Compound & Space group & Case & Functional & V/N [Å3/atom] & measured \\
\hline
Sc16ZnGa7Al8 & Fm-3m & - & r2SCAN & 18.9 & - \\
PNO5 & P21 & - & r²SCAN+rVV10 & 12.4 & - \\
FeW & Cmmm & - & r2SCAN & 13.9 & - \\
IrLiP$_{2}$ & P6$_{3}$/mmc & - & HSEsol & 13.4 & - \\
BeFeS$_{4}$C$_{4}$N$_{4}$ & P2/m & - & r²SCAN+rVV10 & 14.5 & - \\
GaPdF$_{7}$ & Immm & - & r²SCAN+rVV10 & 11.8 & - \\
InHf$_{3}$N & Cmcm & - & r2SCAN & 17.7 & - \\
Co$_{3}$Ta & Pmma & no spin & r2SCAN & 11.8 & Co3Ta (Pm-3m): volume = 12.36 Å³/atom (diffraction) \\
NbTa$_{2}$O$_{8}$ & P-1 & - & r2SCAN & 13.3 & - \\
Cr$_{8}$InCd$_{3}$AsSe$_{3}$S$_{12}$ & Pm & - & r2SCAN & 20.2 & - \\
Cd4NiO5 & C2/m & - & r²SCAN+U & 12.2 & - \\
HfSnF8 & Cmmm & - & r2SCAN & 13.1 & - \\
BeRbSb & P6$_{3}$/mmc & - & r2SCAN & 29.8 & - \\
yttrium orthoaluminate (YAlO$_{3}$) & Imma & - & r2SCAN & 10.1 & YAlO3 (P63/mmc): volume = 12.34 Å³/atom (diffraction) \\
Mg2(SO4)S & I-42d & - & r²SCAN+rVV10 & 16.2 & - \\
Hf$_{3}$ScN$_{5}$ & P6$_{3}$/mmc & - & r2SCAN & 13.5 & - \\
Lu2VO5 & P21/m & - & r²SCAN+U & 13.2 & - \\
AlFePt$_{2}$ & I4/mmm & - & r2SCAN & 14.1 & - \\
RhCo$_{2}$Si & Pnma & - & r2SCAN & 11.7 & - \\
InGa7As8 & F-43m & - & r2SCAN & 23.4 & - \\
NiMg$_{2}$P$_{2}$ & Immm & - & r²SCAN+rVV10 & 18.6 & - \\
molybdenum(V) oxide (Mo$_{2}$O$_{5}$) & P-1 & - & HSE06 & 16.0 & - \\
Au$_{4}$Cu$_{2}$O$_{3}$ & R-3m & - & r2SCAN & 13.2 & - \\
GaMnSi & Cmmm & - & r2SCAN & 14.3 & - \\
Ir2MoO7 & P21/c & - & r²SCAN+rVV10 & 11.4 & - \\
BiInWSe5 & P-3 & - & r²SCAN+rVV10 & 25.5 & - \\
vaterite-type yttrium borate & C2/c & - & r²SCAN+rVV10 & 10.8 & YBO3 (Cmcm): volume = 10.89 Å³/atom (diffraction) \\
CoSiO$_{4}$ & I-4 & - & HSE06 & 17.6 & - \\
Ni3InP5 & Pmn21 & - & r²SCAN+rVV10 & 14.5 & - \\
BaSc2Sn3 & P-3m1 & - & r2SCAN & 30.1 & - \\
NbIn$_{2}$Zn$_{2}$N$_{5}$ & Cmc2$_{1}$ & - & r2SCAN & 14.1 & - \\
Bi2SiTe5 & R-3m & - & r²SCAN+rVV10 & 31.5 & - \\